First-principles data

Q: What does PET-OMat-S (machine-learned potential) give for calcium cobalt phosphide (Ca$_{2}$Co$_{3}$P) in R$\bar{3}$m (remark: without LO-TO splitting)?
A: The maximum zone-center phonon frequency (no LO-TO splitting) is 260 cm-1.

Q: What does hybrid DFT (HSE06) give for AgCuCoSn intermetallic in Pmmm (remark: without LO-TO splitting)?
A: The maximum zone-center phonon frequency (no LO-TO splitting) is 208 cm-1.

Task: estimate the SOGGA result for Mn$_{2}$CoZn intermetallic in F$\bar{4}$3m (remark: not the ground state; without LO-TO splitting).
Answer: maximum zone-center phonon frequency (no LO-TO splitting) 279 cm-1

Q: What does hybrid DFT (HSE06) give for Ta$_{2}$Nb$_{3}$ intermetallic in I4/mmm (remark: without LO-TO splitting)?
A: The maximum zone-center phonon frequency (no LO-TO splitting) is 202 cm-1.

Task: estimate the rVV10 result for C$_{46}$H$_{54}$Si$_{2}$ in P$\bar{1}$ (under 2 GPa) (remark: without LO-TO splitting).
Answer: maximum zone-center phonon frequency (no LO-TO splitting) 3162 cm-1

Task: estimate the DFT (PBEsol) result for Mg2IrO4 in P2/m (remark: doubtful; without LO-TO splitting).
Answer: maximum zone-center phonon frequency (no LO-TO splitting) 660 cm-1

Q: What does MACE-MPA-0 (machine-learned potential) give for lead magnesium sulfide (PbMgS$_{2}$) in Pmmn (remark: without LO-TO splitting)?
A: The maximum zone-center phonon frequency (no LO-TO splitting) is 372 cm-1.

Q: What does MACE-MPA-0 (machine-learned potential) give for zinc vanadium manganese oxide (Zn$_{2}$V$_{3}$MnO$_{8}$) in R$\bar{3}$m (remark: without LO-TO splitting)?
A: The maximum zone-center phonon frequency (no LO-TO splitting) is 577 cm-1.

Task: estimate the SevenNet-0 (machine-learned potential) result for Sc$_{3}$PBi$_{2}$ in P$\bar{3}$m1 (remark: without LO-TO splitting).
Answer: maximum zone-center phonon frequency (no LO-TO splitting) 290 cm-1

Q: What does DFT (r2SCAN) give for Ba$_{2}$TlPCl$_{2}$ in P$\bar{6}$m2 (under uniaxial strain of -2.25% in the [1$\bar{1}$00] direction, other dimensions fixed) (remark: without LO-TO splitting)?
A: The maximum zone-center phonon frequency (no LO-TO splitting) is 257 cm-1.

Q: What does PET-OMat-S (machine-learned potential) give for CuRuNb$_{2}$ intermetallic in P4/mmm (remark: without LO-TO splitting)?
A: The maximum zone-center phonon frequency (no LO-TO splitting) is 211 cm-1.

Task: estimate the MACE-MPA-0 (machine-learned potential) result for TiTaO4 in P21/c (remark: without LO-TO splitting).
Answer: maximum zone-center phonon frequency (no LO-TO splitting) 639 cm-1

Q: What does PET-OMat-S (machine-learned potential) give for lead cadmium telluride (Pb$_{6}$CdTe$_{7}$) in I4/mmm (remark: without LO-TO splitting)?
A: The maximum zone-center phonon frequency (no LO-TO splitting) is 124 cm-1.

When CO2 (alpha-CO2 (cubic), Pa-3) is measured, the highest zone-centre phonon is 2344 cm⁻¹ (film, 65 K, infrared transmission spectroscopy).
Task: estimate the DFT (LDA) result for CO$_{2}$ in P4$_{2}$/mnm (under 4 GPa) (remark: without LO-TO splitting).
Answer: maximum zone-center phonon frequency (no LO-TO splitting) 2447 cm-1

Q: What does DFT (PBEsol) give for Y$_{2}$Zn$_{2}$Pb intermetallic in P4/mbm (remark: without LO-TO splitting)?
A: The maximum zone-center phonon frequency (no LO-TO splitting) is 220 cm-1.

Q: What does SevenNet-0+D3(BJ) (machine-learned potential) give for SnGeO$_{4}$ in Cmmm (remark: without LO-TO splitting)?
A: The maximum zone-center phonon frequency (no LO-TO splitting) is 776 cm-1.

Q: What does DFT (r2SCAN) give for lutetium iron silicide (LuFeSi) in I4/mmm (remark: doubtful: it relaxed to a cell whose proportions differ from the given one's by over 8%; without LO-TO splitting)?
A: The maximum zone-center phonon frequency (no LO-TO splitting) is 356 cm-1.

Q: What does HSE06+D3 give for C3H12GaN in R3m (at 2 GPa) (remark: without LO-TO splitting)?
A: The maximum zone-center phonon frequency (no LO-TO splitting) is 3160 cm-1.

Q: What does DFT (PBEsol) give for CsRbNaYCl$_{6}$ in F$\bar{4}$3m (biaxial ε$_{∥}$ = -2.4%, (001) plane) (remark: without LO-TO splitting)?
A: The maximum zone-center phonon frequency (no LO-TO splitting) is 306 cm-1.

Q: What does DFT (r2SCAN) give for Mn$_{4}$Co$_{3}$Pt intermetallic in P4/mmm (remark: without LO-TO splitting)?
A: The maximum zone-center phonon frequency (no LO-TO splitting) is 313 cm-1.

Q: What does PET-OMat-S (machine-learned potential) give for CrPt$_{12}$Zn$_{3}$ intermetallic in P4/mmm (remark: without LO-TO splitting)?
A: The maximum zone-center phonon frequency (no LO-TO splitting) is 209 cm-1.

In experiments on InN (F-43m), the highest zone-centre phonon is 457 cm⁻¹ (film, Raman scattering).
Task: estimate the DFT (PBEsol) result for wurtzite InN in P63mc (remark: without LO-TO splitting).
Answer: maximum zone-center phonon frequency (no LO-TO splitting) 561 cm-1

Task: estimate the MACE-MPA-0 (machine-learned potential) result for CrRh$_{2}$Ni$_{9}$ intermetallic in P4/mmm (remark: without LO-TO splitting).
Answer: maximum zone-center phonon frequency (no LO-TO splitting) 237 cm-1

Task: estimate the EAM (force field) result for Pt5Ni4Ag in P4/mmm (remark: without LO-TO splitting).
Answer: maximum zone-center phonon frequency (no LO-TO splitting) 244 cm-1

Task: estimate the DFT (PBEsol) result for IrNi$_{4}$Ag intermetallic in P3m1 (remark: without LO-TO splitting).
Answer: maximum zone-center phonon frequency (no LO-TO splitting) 290 cm-1

Q: What does MACE-MPA-0 (machine-learned potential) give for AgCd2GaTe4 in I-42m (remark: without LO-TO splitting)?
A: The maximum zone-center phonon frequency (no LO-TO splitting) is 172 cm-1.

Q: What does DFT (PBEsol) give for SnB2O3F2 in P31m (remark: without LO-TO splitting)?
A: The maximum zone-center phonon frequency (no LO-TO splitting) is 990 cm-1.

Q: What does PET-OMat-S (machine-learned potential) give for Ca$_{2}$CuAgCoO$_{2}$S$_{2}$ in I$\bar{4}$m2 (remark: without LO-TO splitting)?
A: The maximum zone-center phonon frequency (no LO-TO splitting) is 565 cm-1.

Task: estimate the MACE-MPA-0 (machine-learned potential) result for SbScO$_{3}$ in R3m (remark: without LO-TO splitting).
Answer: maximum zone-center phonon frequency (no LO-TO splitting) 614 cm-1

Task: estimate the SevenNet-l3i5 (machine-learned potential) result for lead beryllium tin telluride (Pb$_{2}$BeSnTe$_{4}$) in P2/m (remark: without LO-TO splitting).
Answer: maximum zone-center phonon frequency (no LO-TO splitting) 126 cm-1

Q: What does DFT (PBEsol) give for MgHgSeTe in Pmm2 (remark: without LO-TO splitting)?
A: The maximum zone-center phonon frequency (no LO-TO splitting) is 272 cm-1.

Task: estimate the SevenNet-0 (machine-learned potential) result for calcium lutetium oxide (CaLu$_{2}$O$_{4}$) in Fd$\bar{3}$m (remark: without LO-TO splitting).
Answer: maximum zone-center phonon frequency (no LO-TO splitting) 573 cm-1